1. WTi₂O₆ (space group P3̄1m), (101̄0) surface, 4.3 Å thick layer: HSEsol (remark: doubtful: this k-mesh is coarse for a metal) work function 3.22 eV
2. ZrIr₂Si (space group Cmcm), (001) surface, 10.3 Å thick layer: r2SCAN+SOC surface energy 2.98 J/m2
3. Ba₂FeGe₂O₇ (space group P4̄2₁m), neutral Ba vacancy defect, 48-atom host supercell: r2SCAN+rVV10 net spin moment of the cell 18 μB, largest spin moment on one atom 3.726 μB
4. KTmS₂ (space group R3̄m), (112̄0) surface, 6.0 Å thick layer: PBEsol net moment 0.50 μB/atom
5. YCoIn₅ (space group P4/mmm), neutral Co vacancy defect, 28-atom host supercell, chemical potentials taken from the elemental phases: LDA (remark: doubtful: it includes the strain energy of another functional's geometry) defect formation energy 0.53 eV
6. Co₅NiCu (space group R3m): r2SCAN energy of formation 0.03 eV/atom
7. Mn₄Co₂SiGe (space group P4̄m2): vdW-DF2 density of states within about 0.4 eV of the Fermi level 0.775 states/eV per atom, spin polarisation near the Fermi level 65.59 %, largest spin moment on one atom 2.670 μB
8. Hf₄IrAs (space group P4/mcc): PBEsol bulk modulus 150 GPa
9. ScCo2Ga3 (space group Cmcm): r2SCAN bulk modulus 130 GPa
10. Cs₂TlTiCl₆ (space group R3̄), Te-on-Cl substitution, site fraction 1/18: r2SCAN mean distance from the doped site to its nearest neighbour 2.548 Å, change in volume per atom 1.607 %
11. CaRhBi₂ (space group P4/nmm), (101) surface, 8.2 Å thick layer: r2SCAN mean distance to the nearest neighbour 2.840 Å, distance between the film's outermost nuclei 7.531 Å, shortest distance between two atoms 2.602 Å
12. MgCuP (space group F4̄3m): LDA birefringence (extraordinary less ordinary index) 0.000
13. V₂CoNi₂Si₄ (space group P3m1): PBEsol energy of formation -0.26 eV/atom
14. CsMg₄SbBi₂ (space group P4/mmm), neutral Bi self-interstitial, 32-atom host supercell, chemical potentials taken from the elemental phases: r2SCAN (remark: doubtful) defect formation energy 2.20 eV
15. beta-SiC, Br-on-C substitution, 6.25% Br substitution: MS-B86bl (remark: doubtful) net spin moment of the cell 0.217 μB, largest spin moment on one atom 0.002 μB
16. Ta3Co (space group Pm-3n), Au substituting for Co, 1 in 8: SCAN density of states within about 0.4 eV of the Fermi level 0.777 states/eV per atom
17. TiPdSi (space group Pnma), (110) surface, 9.7 Å thick layer: r2SCAN mean distance to the nearest neighbour 2.447 Å, distance between the film's outermost nuclei 8.905 Å, shortest distance between two atoms 2.331 Å
18. LuB2C2 (space group P4/mbm): r2SCAN lattice constant a 5.307 Å, lattice constant c 3.453 Å; vs expt.: a = 5.321, c = 3.447 Å (neutron powder diffraction)
19. Mg₄Pd₅Bi (space group P4/mmm), (101) surface, 9.5 Å thick layer: r2SCAN work function 3.78 eV
20. Hf₄SSe₃Te₄ (space group Pm), neutral Hf vacancy defect (site 2 of 4), 24-atom host supercell, chemical potentials taken from the elemental phases: rev-vdW-DF2 (remark: doubtful: it includes the strain energy of another functional's geometry) defect formation energy 4.74 eV
21. Hf₂Nb₂VC₅ (space group R3m), Ti-on-vanadium substitution, site fraction 1/4: r2SCAN lattice constant a 3.182 Å, lattice constant c 38.74 Å, mean distance from the doped site to its 6 nearest neighbours 2.193 Å, change in volume per atom 0.565 %
22. Au₇Ag₃ (space group C2/m): PBEsol density of states within about 0.4 eV of the Fermi level 0.268 states/eV per atom, shear modulus (Hill average) 29.59 GPa, Young's modulus (Hill average) 83.55 GPa, Poisson's ratio (Hill average) 0.412
23. Pt₇Ag₅ (space group P2/m): r2SCAN lattice constant a 6.301 Å, lattice constant b 4.004 Å, lattice constant c 7.985 Å, density 16.54 g/cm³, mean distance to the nearest neighbour 2.783 Å, β of the conventional cell 108.3 °
24. ScCo₆Ge₆ (space group P6/mmm): PBEsol density of states within about 0.4 eV of the Fermi level 0.689 states/eV per atom